Formula & Space group & Case & Theory & Result & measured \\
\hline
Ag3Cu3Sn2 & Pm, monoclinic & biaxially strained by -1% in the (001) plane & DFT (PBEsol) & lattice parameter a 4.802 Å; b-axis length 4.444 Å; unit-cell edge length c 5.988 Å; calculated density 9.767 g/cm3; mean distance to the closest neighbouring atom 2.714 Å; smallest first-neighbour distance of copper 2.688 Å & - \\
NbWSe3Te & P3m1, trigonal & - & r2SCAN+rVV10 & density of states within about 0.2 eV of the Fermi energy 0.533 states/eV per atom & - \\
In2Hf2O7 & C2/m, monoclinic & - & DFT (PBE) & min. optical phonon freq. at Γ (imag. as negative) 44.18 cm^-1 & - \\
ordered SnSe0.5Te0.5 & P4/mmm, tetragonal & external pressure of 1.5 GPa & DFT (r2SCAN) & average volume per atom 29 A^3/atom & - \\
trigonal tellurium & P3121, trigonal & - & DFT-LDA & average volume per atom 31 A^3/atom & volume = 34.00 Å³/atom (diffraction) \\
SnGeSi2O8 & C2, monoclinic & biaxially strained by +2.4% in the (100) plane & DFT (PBE) & E_strained − E_unstrained 1.567 meV per atom; average in-plane normal stress (+ tensile, − compressive) 0.903 GPa & - \\
Sb2SeTe2 & - & two-dimensional crystal & BLYP & calculated energy gap 0.7 eV & - \\
Mg3Hg3Zn2Se8 & Cmm2, orthorhombic & using the Cd3Hg3Zn2Se8 cell parameters & hybrid DFT (HSE06) & calculated direct band gap 1.492 eV & - \\